We ran OFR2 on Ni substituting for Pt (site 4 of 4) in V2Pt9Au [P4/mmm] (1 in 18) and found that its density of states within about 0.4 eV of the Fermi level is 0.951 states/eV per atom, its spin polarisation near the Fermi level is 34.41 % and its largest spin moment on one atom is 1.079 μB.
When N_Se (site 3 of 5) in trigonal W3NbSe5Te3 [P3m1] (substitution level 1/15) is calculated with rVV10, the density of states within about 0.4 eV of the Fermi level is 0.351 states/eV per atom.
When a neutral Bi vacancy in Ti4CoBi2 [C2/c] (28-atom cell) is calculated with BEEF-vdW, the density of states within about 0.4 eV of the Fermi level is 1.171 states/eV per atom.
When ErPd2Si2 [I4/mmm] is calculated with hybrid DFT (HSE06), the density of states within about 0.4 eV of the Fermi level is 0.387 states/eV per atom, the spin polarisation near the Fermi level is -2.95 % and the largest spin moment on one atom is 3.023 μB. Measurements on it find an ordered moment of 8.2 μB (for Er, 166Er Mössbauer hyperfine field).
When hexagonal SnInSb [P6_3mc] is calculated with DFT (LDA), the density of states within about 0.4 eV of the Fermi level is 0.409 states/eV per atom.
When Sb substituting for Si in La3CuAl3Si2 [P31m] (1 in 6) is calculated with SOGGA, the density of states within about 0.4 eV of the Fermi level is 0.444 states/eV per atom.
We ran MS-PBEl on TaMo3Se8 [Imm2] and found that its density of states within about 0.4 eV of the Fermi level is 0.308 states/eV per atom.
We ran DFT (PBEsol) on Pt_Au in tetragonal AuZr [P4/mmm] (substitution level 1/16) and found that its density of states within about 0.4 eV of the Fermi level is 0.926 states/eV per atom.
When TiWN [I41md] is calculated with DFT (r2SCAN), the density of states within about 0.4 eV of the Fermi level is 0.525 states/eV per atom.
When a neutral Te vacancy in ZrPtSe2Te2 [P-3m1] (24-atom cell) is calculated with rev-vdW-DF2, the density of states within about 0.4 eV of the Fermi level is 0.380 states/eV per atom.
When Si substituting for In (site 2 of 3) in Ca2AgIn8 [P4/mmm] (1 in 32) is calculated with DFT (LDA), the density of states within about 0.4 eV of the Fermi level is 0.444 states/eV per atom.
We ran DFT (PBEsol) on neutral Ga_Ge in tetragonal GaIr2LaGe [P4/nmm] (30-atom simulation cell) and found that its density of states within about 0.4 eV of the Fermi level is 0.565 states/eV per atom.